Computed values

hybrid DFT (HSE06) predicts that CeCd(PO₄)₂ in No. 119 has a theoretical energy band gap of 3.1 eV.
r2SCAN+rVV10 gives the Pd₇InAs₂(001) surface in No. 139 a γ_surf of 1.2 J m⁻².
DD-RSH-CAM with spin-orbit coupling gives BeSnP2 in I-42d a theoretical energy band gap of 1.7 eV.
DFT (r2SCAN) predicts that Mg2Mn3Al in P63/mmc has a magnetic moment per atom of 0.0 μB per atom.
DFT (r2SCAN) gives ordered PtIn₀.₅Ga₀.₅ in No. 59 an avg. imaginary dielectric constant from band-to-band transitions (800–2500 nm) of 20.4, an average 700–1350 nm optical absorption per particle volume for a small spherical nanoparticle in water of 7.1 μm² per μm³ and an average 400–700 nm optical absorption per particle volume for a small spherical nanoparticle in water of 15.7 μm² per μm³.
DFT (r2SCAN) predicts that Sc8N5 in R-3m has a r2SCAN resistivity of a square wire of width 8 nm at 300 K, including any spin-orbit correction of 36.6 uOhm cm, an electron mean free time in the Drude model at 300 K of 15.0 fs, a ρ_ph(77 K) from Ziman's formula (r2SCAN, with any SOC correction) of 1.99 uOhm cm, a plasma energy ħω_p (r2SCAN) of 3.06 eV, a relative increase in electron-phonon resistivity with temperature at 300 K in r²SCAN (spin-orbit correction included, if any) of 0.451 % per K and a ratio of worst-direction to best-direction resistivity in r2SCAN, after any SOC correction of 9.85.
DFT (r2SCAN) predicts that LiCo₃Ga₄ in No. 47 has a shear modulus of 68 GPa and a modulus of elasticity in tension of 173 GPa.
hybrid DFT (HSE06) predicts that Hf3Ni3Sb4 in I-43d has a mean atomic volume of 18 Å³ per atom.
hybrid DFT (HSE06) predicts that AgInSnS₄ in No. 74 has a smallest HSE06 direct gap between the first and second conduction bands near the band edge (up to 5 eV) of 0.20 eV.
DFT (r2SCAN) predicts that the Fe₁₃Co₃(110) surface in No. 123 has a γ_surf of 2.6 J m⁻².
DFT (r2SCAN) gives LiBa3Ti5Ta3O21 in Cmc21 a ρ of 6.13 g cm⁻³, an energy above the lowest-energy combination of other phases of -2 meV/atom and a cohesive energy (E_coh) of 6.78 eV/atom.
DFT (r2SCAN) gives the Y₃Mg₂Os(100) surface in No. 65 a work function Φ of 3.3 eV.
PBEsol+U gives InCr3Tc2Se8 in R-3m an ion-clamped dielectric constant of 22.79, a lowest optic-mode frequency ω_opt,min of 63 cm-1, a wavenumber of the highest vibrational mode at the Brillouin zone center with TO–LO splitting of 272 cm-1, a refractive index for light polarised along the slowest principal axis of 4.91 and a mean Born effective charge Z* of indium of 4.22 e.
r2SCAN+rVV10 predicts that K2MgGeTe4 in I-42m has a bulk modulus K of 22 GPa.
r2SCAN+U+rVV10, with HSE06's ε∞ gives LuMoO₄ in No. 15 a low-frequency dielectric constant of 19.
AMSET without the carriers' screening of phonons (r2SCAN's bands fitted to HSE06's, with spin-orbit coupling) predicts that Ag3VO4 in C2/c has a fraction of electron scattering due to polar phonons in the pure crystal at 900 K of 94 %, an n-type power factor anisotropy at 900 K (AMSET, best-axis peak over worst-axis value at the same doping) of 1.8, a maximum n-type power factor along the best axis at 900 K (AMSET) of 7.0 μW/(cm K²), an electrical conductivity at an electron concentration of 10¹⁹ cm⁻³ and 900 K (AMSET) of 3 S/cm and an electron mobility at n = 10¹⁹ cm⁻³ and 900 K (AMSET) of 2 cm²/(V s).
HSE06, on the structure from r2SCAN+U gives K₂NaMnO₄ in No. 11 an ion-clamped dielectric constant of 2.68.
hybrid DFT (HSE06) gives Ga₂AlP₃ in No. 119 a theoretical energy band gap of 2.3 eV.
DFT (r2SCAN) gives Ho₄BS₃ in No. 166 a bulk modulus K of 94 GPa.
r2SCAN+rVV10 gives Sc₄GeTe₄ in No. 12 a mean free path above which phonons carry half of the heat at 300 K (Boltzmann transport, r²SCAN) of 61.0 nm and a four-phonon scattering fraction for heat-carrying modes at 300 K from the Boltzmann transport equation with r2SCAN of 4.6 %.
DFT (r2SCAN) predicts that rock-salt LaO in No. 225 has a r2SCAN resistivity of a square wire of width 8 nm at 300 K, including any spin-orbit correction of 41.0 uOhm cm, an electron Drude lifetime τ_D at T = 300 K from r2SCAN, with spin–orbit correction if any of 3.4 fs, a ρ_ph(77 K) from Ziman's formula (r2SCAN, with any SOC correction) of 5.30 uOhm cm, a bare plasma frequency from the r2SCAN functional, after any correction for spin-orbit effects of 6.67 eV, a relative increase in electron-phonon resistivity with temperature at 300 K in r²SCAN (spin-orbit correction included, if any) of 0.365 % per K and a ratio of worst-direction to best-direction resistivity in r2SCAN, after any SOC correction of 1.00.
r2SCAN+rVV10 predicts that the CsPt₂Bi₂(100) surface in No. 12 has a γ_surf of 0.4 J m⁻².
r2SCAN+rVV10 gives defect chalcopyrite MnGa₂S₄ (remark: without scattering by spins) a r2SCAN phonon thermal conductivity in the a direction at 300 K from Boltzmann transport theory of 9.40 W/m·K, a r2SCAN lattice thermal conductivity κ_L in the b direction at 300 K from the phonon Boltzmann equation of 9.40 W/m·K, a c-axis lattice thermal conductivity at 300 K from the Boltzmann transport equation with r2SCAN of 13.66 W/m·K, an isotopically pure average lattice thermal conductivity at 300 K (r2SCAN, BTE) of 10.94 W/m·K and a r2SCAN-BTE phonon thermal conductivity at 300 K, maximised over all directions of 13.66 W/m·K.
DFT (r2SCAN) predicts that Rb₆KO in No. 15 has a bulk resistivity at room temperature of 15 uOhm cm.
r2SCAN, intrinsic part, bands filled at 300 K gives WRu₂ in No. 11 a σ_SH (r2SCAN) of 31 ħ/e S/cm and a SHC for spin along the spin-current direction (r2SCAN) of 223 ħ/e S/cm.
hybrid DFT (HSE06) predicts that CdBeS2 in I-42d has a theoretical minimum vertical gap between the valence and conduction bands of 3.56 eV.
a thermal average over PBEsol's bands (fitted to HSE06's) predicts that Sr₂La₂O₅ in No. 64 has a conduction-band conductivity mass m*_σ based on HSE06 band energies of 1.154 m₀.
r2SCAN+rVV10 gives RbUO₃ in No. 221 a magnetic moment per atom of 0.0 μB per atom.
In experiments on As4S3 (Pnma), the volume is 26.28 Å³/atom (diffraction). r2SCAN+rVV10 predicts that dimorphite (As₄S₃) in No. 62 has a mean atomic volume of 26 Å³ per atom.
r2SCAN+U+rVV10 predicts that the CsBiMnCl₆(0001) surface in No. 149 has an ionization potential (IP) of 5.8 eV.
r2SCAN, with independent particles predicts that ordered Hf₀.₅Zr₀.₅N in No. 166 has an Im(ñ) of the film at 365 nm of 0.79 and a real part of the film's complex refractive index at 365 nm of 0.80.
DFT (r2SCAN) predicts that RbLiCeO3 in Cmcm has a ΔE_f of -2.7 eV/atom.